DFT results

We ran r²SCAN on Nb2Ti3N5 [I4/mmm] (+3% uniaxial strain along [100], other dimensions held) and found that its density of states within about 0.2 eV of the Fermi energy is 0.465 states/eV per atom, its E_strain is 13.86 meV/atom and its uniaxial tensile stress (negative in compression) is 14.46 GPa. We ran PBEsol on Ga₂Ca [P6₃/mmc, hexagonal] and found that its density of states within about 0.2 eV of the Fermi energy is 0.126 states/eV per atom. We ran PBEsol on TaWC2 [P4/mmm] (on the lattice of TaNbC2) and found that its density of states within about 0.2 eV of the Fermi energy is 0.427 states/eV per atom and its average v_F is 7.880 10⁵ m/s. We ran PBE on SbGa2As3 [Imm2] and found that its density of states within about 0.2 eV of the Fermi energy is 0.198 states/eV per atom. We ran PBE+D3 on La2Cu2Mg [P4/mbm] and found that its density of states within about 0.2 eV of the Fermi energy is 0.934 states/eV per atom. When LiGa₃ [Pm3̄m, cubic] (biaxial ε_∥ = -0.8%, (111) plane) is calculated with LDA, the density of states within about 0.2 eV of the Fermi energy is 0.328 states/eV per atom, the E_strain is 0.452 meV/atom and the half-trace of the in-plane stress tensor (compression negative) is -0.673 GPa. When AlIrCo₂ [C2/m, monoclinic] (at the lattice parameters of Co₂NiAl) is calculated with PBEsol, the density of states within about 0.2 eV of the Fermi energy is 0.941 states/eV per atom, the average v_F is 2.781 10⁵ m/s, the Drude plasma energy ħω_p averaged over directions is 4.641 eV and the directionally averaged resistivity–mean free path product is 7.820 10⁻¹⁶ Ω m². We ran r²SCAN on B2 CoAl [Pm-3m] and found that its density of states within about 0.2 eV of the Fermi energy is 0.346 states/eV per atom, its average v_F is 2.980 10⁵ m/s and its T_m is 2387 K. Measurements on it find a melting point of 1946 K (differential thermal analysis). When InGa3N3Sb [P3m1] (-2.4% biaxial strain in the (0001) plane) is calculated with r²SCAN, the density of states within about 0.2 eV of the Fermi energy is 0.112 states/eV per atom. We ran LDA (VWN) on Ta₂GeSi₃ [Amm2, orthorhombic] and found that its density of states within about 0.2 eV of the Fermi energy is 0.281 states/eV per atom. When Al₂ScTiO₆ [R3, rhombohedral] is calculated with PBEsol, the density of states within about 0.2 eV of the Fermi energy is 0.513 states/eV per atom, the spin polarization ratio near the Fermi energy is 99.99 % and the max. atomic spin moment m_s is 0.639 Bohr magnetons. When Pd₂MnBa [P4/mmm, tetragonal] is calculated with PBEsol, the density of states within about 0.2 eV of the Fermi energy is 0.482 states/eV per atom, the average v_F is 4.596 10⁵ m/s, the spin polarization ratio near the Fermi energy is 12.28 % and the max. atomic spin moment m_s is 3.977 Bohr magnetons. We ran PBE on B2 OsHf and found that its density of states within about 0.2 eV of the Fermi energy is 0.178 states/eV per atom, its Drude plasma energy ħω_p averaged over directions is 4.528 eV and its directionally averaged resistivity–mean free path product is 22.30 10⁻¹⁶ Ω m². We ran WC on NiB [P6₃/mmc, hexagonal] and found that its density of states within about 0.2 eV of the Fermi energy is 0.563 states/eV per atom and its average v_F is 3.820 10⁵ m/s. We ran optB88-vdW on VSnSe2S2 [P3m1] (-4.5% uniaxial strain along [1-100], other dimensions held) and found that its density of states within about 0.2 eV of the Fermi energy is 0.324 states/eV per atom, its spin polarization ratio near the Fermi energy is 60.86 % and its max. atomic spin moment m_s is 1.150 Bohr magnetons. We ran PBE on MoW₄N₅ [P6̄m2, hexagonal] (biaxial ε_∥ = +2%, (0001) plane) and found that its density of states within about 0.2 eV of the Fermi energy is 0.563 states/eV per atom, its E_strain is 16.53 meV/atom and its half-trace of the in-plane stress tensor (compression negative) is 12.29 GPa. When RuWN₂ [Pmm2, orthorhombic] is calculated with WC, the density of states within about 0.2 eV of the Fermi energy is 0.528 states/eV per atom and the average v_F is 3.139 10⁵ m/s. We ran PBE on CaZrPd2Pb [Cmmm] and found that its density of states within about 0.2 eV of the Fermi energy is 0.511 states/eV per atom. When Co3PdSi4 [R3] (-2% biaxial strain in the (10-10) plane) is calculated with WC, the density of states within about 0.2 eV of the Fermi energy is 0.412 states/eV per atom, the E_strain is 10.65 meV/atom and the half-trace of the in-plane stress tensor (compression negative) is -7.800 GPa. We ran PBE+D3 on Al₂SrSi₂ [P3̄m1, trigonal] (under 1.5 GPa pressure) and found that its density of states within about 0.2 eV of the Fermi energy is 0.118 states/eV per atom. When TaNiAgZn [P4mm] (at 8 GPa) is calculated with WC, the density of states within about 0.2 eV of the Fermi energy is 0.731 states/eV per atom. When YTiO₃ [P3m1, trigonal] is calculated with PBE, the density of states within about 0.2 eV of the Fermi energy is 0.393 states/eV per atom, the spin polarization ratio near the Fermi energy is 89.21 % and the max. atomic spin moment m_s is 0.883 Bohr magnetons. In experiments on YTiO3 (Pnma), the ordered moment is 0.77 μB (powder, for Ti, low temperature, neutron diffraction). When FeTiLa₂O₆ [P4/mmm, tetragonal] is calculated with PBE, the density of states within about 0.2 eV of the Fermi energy is 0.306 states/eV per atom, the spin polarization ratio near the Fermi energy is -41.54 % and the max. atomic spin moment m_s is 2.816 Bohr magnetons. When Ru₂BaSrO₆ [Fm3̄m, cubic] (under 4 GPa pressure) is calculated with PBEsol, the density of states within about 0.2 eV of the Fermi energy is 0.599 states/eV per atom, the spin polarization ratio near the Fermi energy is 10.15 % and the max. atomic spin moment m_s is 0.879 Bohr magnetons. When a sheet of TaMoS4 is calculated with PBE+SOC, the density of states within about 0.2 eV of the Fermi energy is 0.446 states/eV per atom. When B33 ZrCu (biaxial ε_∥ = +1.5%, (100) plane) is calculated with r²SCAN, the density of states within about 0.2 eV of the Fermi energy is 0.899 states/eV per atom, the average v_F is 2.518 10⁵ m/s, the E_strain is 4.087 meV/atom and the half-trace of the in-plane stress tensor (compression negative) is 2.779 GPa. We ran rVV10 on ZrSi [Fm3̄m, cubic] and found that its density of states within about 0.2 eV of the Fermi energy is 0.253 states/eV per atom, its average v_F is 4.365 10⁵ m/s, its Hill-averaged shear modulus G_H is 46.22 GPa, its Hill-averaged Young's modulus is 121.7 GPa, its elastic tensor component C11 is 259.6 GPa and its elastic tensor component C12 is 35.36 GPa. When SnCoAg₂ [Pm, monoclinic] is calculated with PBEsol, the density of states within about 0.2 eV of the Fermi energy is 0.779 states/eV per atom, the spin polarization ratio near the Fermi energy is -54.16 % and the max. atomic spin moment m_s is 1.399 Bohr magnetons. When TiZrGe₂ [R3̄m, rhombohedral] (under uniaxial strain of +1.6% in the [0001] direction, other dimensions fixed) is calculated with rev-vdW-DF2, the density of states within about 0.2 eV of the Fermi energy is 0.287 states/eV per atom, the E_strain is 1.995 meV/atom and the uniaxial tensile stress (negative in compression) is 1.950 GPa. We ran LDA on NiPd₂Si₆ [P3̄m1, trigonal] and found that its density of states within about 0.2 eV of the Fermi energy is 0.325 states/eV per atom. We ran LDA on GeSi₆C [Pm, monoclinic] (remark: doubtful) and found that its density of states within about 0.2 eV of the Fermi energy is 0.099 states/eV per atom. When Ga₂FeHf₆ [P6̄2m, hexagonal] is calculated with PBE, the density of states within about 0.2 eV of the Fermi energy is 1.033 states/eV per atom.